In the lab, Fe2B2O5 (P-1) shows a band gap of 3.6 eV (absorption edge from diffuse reflectance). G₀W₀@r2SCAN+U gives iron(II) pyroborate (space group P-1, #2) (geometry optimized at the r²SCAN+U level) a theoretical least direct gap of 4.40 eV.
PBE+U predicts that Mn<sub>3</sub>Al<sub>2</sub>Si<sub>3</sub>O<sub>12</sub> (space group Ia-3d, #230) has a theoretical least direct gap of 3.90 eV.
When Ga4SnSe7 (Pc) is measured, the band gap is 2.55 eV (monoclinic, single crystal). HSE06 with spin-orbit coupling gives Ga4SnSe7 (space group Pc) (on the r2SCAN+rVV10 structure) a theoretical least direct gap of 2.62 eV.
Experimentally, Pb4Ga4GeS12 (P-421c) has a band gap of 2.28 eV (optical absorption edge). CAM-B3LYP gives Pb<sub>4</sub>Ga<sub>4</sub>GeS<sub>12</sub> (space group P-42<sub>1</sub>c, #114) (r2SCAN-optimized structure) a theoretical least direct gap of 5.91 eV.